Task: estimate the PBE+D3(BJ) result for CdSn₅O₆ (Pmm2) (+1% (001) biaxial strain).
Answer: calculated bandgap 0.00 eV

Q: What does r²SCAN give for LiNbO3-type ZnSnO3 (R3c)?
A: The mean atomic volume is 11.2 A^3/atom.

Task: estimate the GGA-PBE result for NiPtGe (Pm) (-1.6% (010) biaxial strain).
Answer: mean atomic volume 14.3 A^3/atom

Task: estimate the GGA-PBE result for TaAlSn₂O₆ (P4/mmm) (remark: doubtful: it includes the strain energy of another functional's geometry).
Answer: enthalpy of formation -2.09 eV atom⁻¹

Task: estimate the PBE+D3(BJ) result for Sb2Se3 (Pnma) (-0.75% biaxial strain in the (100) plane).
Answer: maximum first-shell Se–neighbour separation r_max 2.782 Å and ε_zz (z normal to the (100) plane) 0.734 %

Task: estimate the r²SCAN result for Pb₃S₂Se (P-3m1).
Answer: bulk modulus B_0 58 GPa

Task: estimate the GGA-PBE result for ScZn2Ge (P4/mmm).
Answer: calculated bandgap 0.00 eV

Task: estimate the GFN1-xTB (tight binding) result for W₃TaS₇Se (P3m1) (+1.5% (0001) biaxial strain).
Answer: mean atomic volume 17.6 A^3/atom

Q: What does PBE+D3(BJ) give for PtSnS₄ (C2/m) (+1.5% (001) biaxial strain)?
A: The strain energy is 3.001 meV per atom and the average in-plane normal stress (+ tensile, − compressive) is 1.596 GPa.

Task: estimate the PET-OMAD-S+D3(BJ) (machine-learned potential) result for BiSbSeTe2 (Pm) (remark: without LO-TO splitting).
Answer: highest-frequency Γ mode without LO–TO splitting 166 cm⁻¹

Q: What does GFN1-xTB (tight binding) give for Ni₃PtSi₄ (Pm) (+1.5% (001) biaxial strain) (remark: doubtful: it relaxed to a cell whose proportions differ from the given one's by over 8%)?
A: The strain energy is 1.677 meV per atom and the average in-plane normal stress (+ tensile, − compressive) is 1.260 GPa.

Q: What does PBE+U give for ZnCo4O7 (C2/c)?
A: The total magnetic moment per atom is 0.00 μ_B/atom.

Task: estimate the PET-MAD-S 1.6 (machine-learned potential) result for rock-salt zirconium nitride.
Answer: Voigt–Reuss–Hill shear modulus 132.1 GPa, VRH Young's modulus 327.5 GPa, elastic stiffness coefficient c11 478.7 GPa, elastic stiffness coefficient c12 75.14 GPa, elastic stiffness coefficient c44 98.84 GPa and Hill-averaged Poisson ratio 0.240
Experiment gives it a shear modulus of 160 GPa, a Young's modulus of 510 GPa (fcc), a C11 of 471 GPa (295 K, neutron scattering), a C12 of 88 GPa (rock salt), a C44 of 138 GPa (rock salt) and a Poisson's ratio of 0.25.

Q: What does GGA-PBEsol give for langasite-type Ba₃Ga₃Si₂NbO₁₄ (+5.4% shear, axes [1-100] and [0001])?
A: The strain energy is 7.039 meV per atom and the σ_shear is 2.906 GPa.

Task: estimate the r²SCAN result for Cr₂CdCaO₆ (Pmc2₁).
Answer: highest spin moment of any atom 2.150 μ_B

Task: estimate the GW (G0W0 from PBEsol) result for GaN (gallium nitride) (-1.2% axial strain in the [1-100] direction).
Answer: calculated bandgap 3.13 eV
In the lab, unstrained GaN (2H, P63mc) shows a band gap of 3.4 eV.